Relaxed structures from a DFT study of cubic SrTiO3 (Pm-3m) with Si on 12.5% of the Ti sites (2.1×10²¹ cm⁻³); periodic array of neutral dopants, at the undoped r2SCAN lattice

They can include metastable forms, forms that only their symmetry keeps from distorting, and reference structures, such as a clean host or a free molecule. Many lattices were held, and may come from another functional.

A doped cell (Sr8Ti7SiO24), relaxed in r2SCAN on the undoped crystal's lattice:
{"group": "Pm-3m", "cell": {"a": 7.813}, "sites": [["O", "6e", 0, 0, 0.2372], ["O", "6f", 0.2491, 0.5, 0.5], ["O", "12h", 0, 0.2486, 0.5], ["Si", "1a", 0, 0, 0], ["Sr", "8g", 0.247, 0.247, 0.247], ["Ti", "1b", 0.5, 0.5, 0.5], ["Ti", "3c", 0, 0.5, 0.5], ["Ti", "3d", 0, 0, 0.5]]}
